At the PBEsol level, TiNbGe₄ (F222) (external pressure of 20 GPa) shows a density of states within about 0.2 eV of the Fermi level of 0.262 states/eV per atom.
According to PBE, Re₂S₃Se (P3m1) has a density of states within about 0.2 eV of the Fermi level of 0.775 states/eV per atom, a spin polarisation near the Fermi level of 16.97 % and a largest spin moment on one atom of 0.325 μB.
At the rVV10 level, Li₂PbSn (P4/mmm) (+3% [110] uniaxial strain, lateral dimensions fixed) (remark: doubtful: the k-mesh, or the interpolation on it, may be too coarse) shows a density of states within about 0.2 eV of the Fermi level of 0.402 states/eV per atom and a mean Fermi velocity of 9.783 10⁵ m/s.
According to PBE, Au₇Cu₃ (C2) (under biaxial strain of -3% in the (100) plane) (remark: doubtful: the k-mesh, or the interpolation on it, may be too coarse) has a density of states within about 0.2 eV of the Fermi level of 0.287 states/eV per atom.
At the PBE level, Au₃InSb (P2/m) shows a density of states within about 0.2 eV of the Fermi level of 0.350 states/eV per atom.
According to GFN1-xTB (tight binding), CSi₇ (Pm) ([100] axis strained uniaxially by -3%) has a density of states within about 0.2 eV of the Fermi level of 0.039 states/eV per atom, an energy relative to the unstrained cell of 9.908 meV/atom and a uniaxial stress, positive in tension of -5.561 GPa.
Experimentally, Ba2CoWO6 (Fm-3m) has an ordered moment of 2 μB (cubic double perovskite, rock-salt ordered, powder, for Co, 2 K, neutron diffraction). At the PBEsol level, Ba₂CoWO₆ (Fm3̄m) shows a density of states within about 0.2 eV of the Fermi level of 0.463 states/eV per atom, a spin polarisation near the Fermi level of -99.93 % and a largest spin moment on one atom of 2.587 μB.
At the PBE+D3(BJ) level, LuIn₂Bi₂As (P6̄m2) shows a density of states within about 0.2 eV of the Fermi level of 0.064 states/eV per atom.
At the PBE level, ReMnPt₄Ga₂ (R3̄m) (external pressure of 1.5 GPa) shows a density of states within about 0.2 eV of the Fermi level of 0.672 states/eV per atom and a spin polarisation near the Fermi level of -3.64 %.
According to PBEsol, WP (Fm-3m) (at 2.5 GPa) has a density of states within about 0.2 eV of the Fermi level of 1.048 states/eV per atom and an enthalpy relative to the WC type structure of 840.0 meV/atom.
At the PBE level, Li₂NbOsO₆ (R3) shows a density of states within about 0.2 eV of the Fermi level of 0.594 states/eV per atom.
According to PBE, GaAlNAs (P3m1) has a density of states within about 0.2 eV of the Fermi level of 0.148 states/eV per atom and a mean Fermi velocity of 4.049 10⁵ m/s.
According to PBEsol, Pb₃SnO (Pm3̄m) (remark: doubtful) has a density of states within about 0.2 eV of the Fermi level of 0.315 states/eV per atom.
According to PBEsol, RuCoNi2 (C2/m) has a density of states within about 0.2 eV of the Fermi level of 1.610 states/eV per atom and a mean Fermi velocity of 2.220 10⁵ m/s.
According to PBEsol, FeSi2 (P4/mmm) has a density of states within about 0.2 eV of the Fermi level of 0.361 states/eV per atom.
According to PBE, La₂Ni₂Ga₃Al (Amm2) (under biaxial strain of -1.5% in the (010) plane) has a density of states within about 0.2 eV of the Fermi level of 0.690 states/eV per atom, an energy relative to the unstrained cell of 5.649 meV/atom and a mean in-plane stress, positive in tension of -2.848 GPa.
At the PBEsol level, MnFe₅ (P3̄m1) (under biaxial strain of +1.5% in the (0001) plane) shows a density of states within about 0.2 eV of the Fermi level of 1.079 states/eV per atom, a spin polarisation near the Fermi level of 46.41 %, a largest spin moment on one atom of 2.128 μB and a mean in-plane stress, positive in tension of 7.002 GPa.
According to PBE, Ta3W2Ru5 (P2/m) (+2% biaxial strain in the (001) plane) has a density of states within about 0.2 eV of the Fermi level of 0.600 states/eV per atom and a mean in-plane stress, positive in tension of 7.280 GPa.
According to PBEsol, L12 YPt₃ (Pm3̄m) (remark: doubtful) has a density of states within about 0.2 eV of the Fermi level of 0.659 states/eV per atom and a mean Fermi velocity of 4.139 10⁵ m/s.
According to LDA, WReSnSe₆ (Cm) (under biaxial strain of -2% in the (001) plane) has a density of states within about 0.2 eV of the Fermi level of 0.351 states/eV per atom.
According to PBEsol+SOC, Hf₄CN₃ (Pm3̄m) has a density of states within about 0.2 eV of the Fermi level of 0.266 states/eV per atom.
According to rev-vdW-DF2, Zr4Al2CN (P-3m1) (on the lattice of Ti4Al2CN) has a density of states within about 0.2 eV of the Fermi level of 0.434 states/eV per atom.
At the PBEsol level, AuSn8Sb (C222) (+1.5% biaxial strain in the (010) plane) shows a density of states within about 0.2 eV of the Fermi level of 0.484 states/eV per atom.
According to PBE, Mo₂Co (Fm3̄m) (external pressure of 3 GPa) has a density of states within about 0.2 eV of the Fermi level of 1.214 states/eV per atom and a mean Fermi velocity of 3.484 10⁵ m/s.
According to WC, GaGe₃ (Fm3̄m) (remark: doubtful) has a density of states within about 0.2 eV of the Fermi level of 0.582 states/eV per atom and a mean Fermi velocity of 9.554 10⁵ m/s.
At the vdW-DF-C09 level, La₂Mg₃Cd₅ (Amm2) shows a density of states within about 0.2 eV of the Fermi level of 0.697 states/eV per atom.
At the r²SCAN+D4 level, GaAlNSb (R3m) (remark: doubtful: the k-mesh, or the interpolation on it, may be too coarse) shows a density of states within about 0.2 eV of the Fermi level of 0.213 states/eV per atom and a mean Fermi velocity of 10.20 10⁵ m/s.
At the PBEsol level, MoRe₃ (I4/mmm) shows a density of states within about 0.2 eV of the Fermi level of 0.793 states/eV per atom, a mean Fermi velocity of 7.054 10⁵ m/s and an energy relative to the Pmm2 structure of -1.98 meV/atom.
At the rev-vdW-DF2 level, Ge₂In₂STe₄ (R3m) (using the Ge₂Bi₂STe₄ cell parameters) shows a density of states within about 0.2 eV of the Fermi level of 0.320 states/eV per atom.
At the PBEsol level, WMoN2 (P-3m1) (-1% biaxial strain in the (0001) plane) shows a density of states within about 0.2 eV of the Fermi level of 0.435 states/eV per atom, a mean Fermi velocity of 7.490 10⁵ m/s, an energy relative to the unstrained cell of 4.362 meV/atom and a mean in-plane stress, positive in tension of -7.480 GPa.
According to rev-vdW-DF2, TiMoSSe₃ (P3m1) (using the WMoSSe₃ cell parameters) has a density of states within about 0.2 eV of the Fermi level of 0.238 states/eV per atom.
At the LDA level, Ti₄CdSnC₂ (P6̄m2) (under biaxial strain of +1.2% in the (0001) plane) shows a density of states within about 0.2 eV of the Fermi level of 0.419 states/eV per atom, an energy relative to the unstrained cell of 3.589 meV/atom and a mean in-plane stress, positive in tension of 4.067 GPa.